{"compound": "B3P2Sb", "space_group": "P3m1", "system": "(0001) biaxial strain, ε = +1%", "method": "r²SCAN", "volume [Å³ per atom]": 14.0}
{"compound": "molybdenum phosphide", "space_group": "P-6m2", "system": "under +4.5% shear between [0001] and [11-20]", "method": "PBEsol", "lowest optical phonon at the zone centre (negative if imaginary) [cm⁻¹]": 370.0, "electron-phonon coupling constant λ": 0.275, "electrons' mean free path at 300 K [nm]": 10.83}
{"compound": "CoZn2Al6", "space_group": "P-62m", "method": "PBEsol", "remark": "without LO-TO splitting", "highest zone-center phonon [cm⁻¹]": 330}
{"compound": "ordered GeTe1.5Se0.5", "space_group": "Cm", "method": "r2SCAN+D3(BJ)", "calculated band gap [eV]": 0.00}
{"compound": "Rb2H2S", "space_group": "C2/c", "method": "SevenNet-l3i5+D3(BJ) (machine-learned potential)", "remark": "without LO-TO splitting", "highest zone-center phonon [cm⁻¹]": 4236}
{"compound": "ordered Sc0.5In0.5N", "space_group": "Cm", "method": "PBEsol", "bulk modulus [GPa]": 136}
{"compound": "CrMn2Ni", "space_group": "P4/mmm", "system": "uniaxial strain ε = +1.5% along [100]", "method": "r²SCAN", "remark": "doubtful", "lattice constant c [Å]": 5.804, "density [g/cm³]": 6.968, "mean distance to the nearest neighbour [Å]": 2.561, "shortest distance from Ni to its first shell of neighbours [Å]": 2.547, "longest distance from Ni to its first shell of neighbours [Å]": 3.045, "mean transverse strain [%]": -0.516}
{"compound": "Au2CuVTe4", "space_group": "P-42m", "method": "OFR2", "volume [Å³ per atom]": 27.8}
{"compound": "ilmenite-type lithium niobate", "method": "r²SCAN", "volume [Å³ per atom]": 11.1, "experiment": "volume 11.26 Å³/atom (diffraction)"}
{"compound": "AuPt2", "space_group": "P-3m1", "method": "HSE06", "density of states within about 0.2 eV of the Fermi level [states/eV per atom]": 0.794, "mean Fermi velocity [10⁵ m/s]": 6.914}
{"compound": "ScCoFeGe2", "space_group": "I-4m2", "method": "PBEsol", "formation energy [eV per atom]": -0.52}
{"compound": "Ba2BiNbO6", "space_group": "R-3", "method": "r²SCAN", "volume [Å³ per atom]": 15.8}